Calculated properties

revPBE predicts that tetragonal neodymium ditelluride (NdTe₂) [P4/nmm] (remark: 4f levels left out) has a theoretical bandgap of 0.00 eV. As measured, NdTe2 (P4/nmm) has a band gap of 0.48 eV.
revPBE gives perovskite potassium trifluorocuprate(II) [I4/mcm] a theoretical bandgap of 0.74 eV.
PBE+D3 gives corundum-type Mg₄Ta₂O₉ a theoretical bandgap of 4.29 eV.
HSE gives sodium β-alumina (NaAl₁₁O₁₇) a theoretical bandgap of 6.48 eV. Experimentally, it has a band gap of 6.0 eV (β-alumina).
r²SCAN0 gives β-sodium ferrite a theoretical bandgap of 5.83 eV.
LAK gives α-tetraphosphorus trisulfide a theoretical bandgap of 3.04 eV.
r²SCAN+D3 predicts that marcasite-type osmium diphosphide has a theoretical bandgap of 0.92 eV. In the lab, OsP2 (Pnnm) shows an optical gap of 1.2 eV (ceramic, 298 K, approximate, sintered sample, diffuse reflectance).
r²SCAN predicts that calomel (mercury monochloride) has a theoretical bandgap of 2.93 eV. Measurements on HgCl (I4/mmm) find a band gap of 3.5 eV.
B3LYP gives corundum-type Mg₄Nb₂O₉ a theoretical bandgap of 5.61 eV.
GGA-PBEsol gives orthorhombic NaGe₃P₃ [Pmc2₁] a theoretical bandgap of 1.00 eV. When it is measured, the band gap is 2.06 eV (powder, diffuse reflectance).
HLE17 gives EuGa2Se4 [Fddd] (on the r2SCAN+rVV10 structure) a theoretical bandgap of 2.47 eV.
GGA-PBE predicts that zinc-blende GaSb [F-43m] has a theoretical bandgap of 0.00 eV. In the lab, it shows a band gap of 0.81 eV (zincblende, 4 K).
DD-r²SCANH with spin-orbit coupling gives rock-salt sodium bromide (cell and ions relaxed in r2SCAN+rVV10) a theoretical bandgap of 7.19 eV. Experimentally, NaBr (Fm-3m) has a band gap of 7.1 eV.
r²SCAN predicts that monoclinic NaVSi₂O₆ [C2/c] has a theoretical bandgap of 1.07 eV.
HSEsol predicts that brannerite-type magnesium metavanadate [C2/m] (remark: it relaxed far from the starting structure) has a theoretical bandgap of 4.33 eV.
DD-r²SCANH with spin-orbit coupling predicts that hexagonal bismuth tellurium chloride (BiTeCl) [P6₃mc] (cell and ions relaxed in r2SCAN+rVV10) has a theoretical bandgap of 0.99 eV. As measured, it has a band gap of 0.7 eV (polar hexagonal layered, optical spectroscopy).